{"formula": "rock-salt RbBr", "sg": "Fm-3m", "case": "neutral Rb vacancy, 32-atom cell", "xc": "DFT-PBE", "largest local magnetic moment (spin contribution) [μB]": 0.083}
{"formula": "manganese titanate", "sg": "R3c", "xc": "DFT-PBE", "remark": "not the ground state", "largest local magnetic moment (spin contribution) [μB]": 3.987, "measured": "ordered moment = 3.9 μB (for Mn, 2 K, neutron diffraction)"}
{"formula": "VSeTe", "sg": "P-3m1", "xc": "DFT (LDA)", "largest local magnetic moment (spin contribution) [μB]": 0.730}
{"formula": "Sc2GaAlN4", "sg": "P3m1", "case": "neutral Vac_N (next to 4 Sc), 32-site supercell", "xc": "DFT-PBEsol", "largest local magnetic moment (spin contribution) [μB]": 0.134}
{"formula": "vanadium(III) fluoride", "sg": "R-3c", "xc": "DFT-PBE", "largest local magnetic moment (spin contribution) [μB]": 1.840}
{"formula": "Fe2Co4InAl", "sg": "R-3m", "xc": "DFT-PBEsol", "largest local magnetic moment (spin contribution) [μB]": 2.732}
{"formula": "CoSbO4 (100)", "sg": "I-4m2", "case": "film thickness 3.9 Å", "xc": "DFT-PBE", "remark": "doubtful", "largest local magnetic moment (spin contribution) [μB]": 1.611}
{"formula": "KNdTe2 (11-20)", "sg": "R-3m", "case": "film thickness 4.6 Å", "xc": "r2SCAN+D4", "largest local magnetic moment (spin contribution) [μB]": 2.788}
{"formula": "ZnCr2O4", "sg": "I41/amd", "xc": "DFT-r2SCAN", "largest local magnetic moment (spin contribution) [μB]": 2.425}
{"formula": "pyrochlore lanthanum dititanate", "sg": "Fd-3m", "case": "Nb_Ti, 1 out of 8", "xc": "DFT-r2SCAN", "largest local magnetic moment (spin contribution) [μB]": 0.266}
{"formula": "Fe2Se3O9", "sg": "P63/m", "xc": "DFT-PBEsol", "remark": "not the ground state", "largest local magnetic moment (spin contribution) [μB]": 3.954}
{"formula": "Ti3InO6", "sg": "R3", "xc": "DFT-HSE06", "largest local magnetic moment (spin contribution) [μB]": 0.758}
{"formula": "lithium manganese phosphate (100)", "sg": "I-4", "case": "film thickness 12.1 Å", "xc": "DFT-PBEsol", "largest local magnetic moment (spin contribution) [μB]": 3.840}
{"formula": "manganese diboride", "sg": "P6/mmm", "xc": "HSE03", "largest local magnetic moment (spin contribution) [μB]": 3.269, "measured": "ordered moment = 2.6 μB (for Mn, 77 K)"}
{"formula": "spinel cadmium chromite", "xc": "SCAN", "largest local magnetic moment (spin contribution) [μB]": 2.886}
{"formula": "Mo4S4Se3Te", "sg": "P3m1", "case": "neutral Mo vacancy (site 3 of 4), 36-atom cell", "xc": "DFT (LDA)", "largest local magnetic moment (spin contribution) [μB]": 0.000}
{"formula": "MnNiCl2I2", "sg": "Cm", "xc": "DFT (LDA)", "largest local magnetic moment (spin contribution) [μB]": 4.425}
{"formula": "MnVO4", "sg": "Cmmm", "xc": "HSEsol", "largest local magnetic moment (spin contribution) [μB]": 2.728}
{"formula": "MgCdS2O8", "sg": "Amm2", "case": "N substituting for O (site 2 of 4), 12.5% N", "xc": "DFT-r2SCAN", "remark": "doubtful", "largest local magnetic moment (spin contribution) [μB]": 0.568}
{"formula": "O3-type sodium chromium disulfide (11-20)", "case": "film thickness 3.5 Å", "xc": "DFT-PBEsol", "largest local magnetic moment (spin contribution) [μB]": 2.512}
{"formula": "Zr2N2ClBr", "case": "vanadium-for-Zr substitution (site 1 of 2) in a sheet, 1 out of 8", "xc": "DFT-PBE", "largest local magnetic moment (spin contribution) [μB]": 0.807}
{"formula": "rocksalt europium sulfide", "sg": "Fm-3m", "xc": "HSE03", "largest local magnetic moment (spin contribution) [μB]": 6.695}
{"formula": "ilmenite-type MnGeO3", "sg": "R-3", "xc": "DFT (LDA)", "largest local magnetic moment (spin contribution) [μB]": 4.240, "measured": "ordered moment = 4.6 μB (for Mn, at 4.2 K, by neutron diffraction, on a powder)"}
{"formula": "Y2CeH9", "sg": "P-3m1", "xc": "DFT-PBE", "largest local magnetic moment (spin contribution) [μB]": 0.754}